Calculations on B2 NiAl (Pm-3m) with DFT-r2SCAN yield a density of states within about 0.2 eV of the Fermi energy of 0.400 states/eV per atom, a mean Fermi speed of 7.555 10⁵ m/s, a Voigt–Reuss–Hill shear modulus of 84.17 GPa, a modulus of elasticity (Hill average) of 219.2 GPa, a c11 of 239.4 GPa and a c12 of 157.1 GPa. Experimentally, it has a shear modulus of 70 GPa (single crystal, aggregate average of measured single-crystal constants), a Young's modulus of 184 GPa (B2, 298 K), a C11 of 204.6 GPa (single crystal) and a C12 of 143.2 GPa (B2). Calculations on intermetallic VNbCo6 (P4/mmm) with DFT-PBEsol yield a density of states within about 0.2 eV of the Fermi energy of 0.898 states/eV per atom. Calculations on TiW2CN2 (Amm2) with DFT-PBEsol (remark: doubtful) yield a density of states within about 0.2 eV of the Fermi energy of 0.066 states/eV per atom. Calculations on the lithium manganese cobalt arsenide Li2MnCoAs2 (P-4m2) (-1.2% biaxial strain in the (001) plane) with DFT-PBEsol yield a density of states within about 0.2 eV of the Fermi energy of 0.628 states/eV per atom, a spin polarisation near the Fermi level of -4.21 % and a maximum spin magnetic moment on a single atom of 2.516 μB.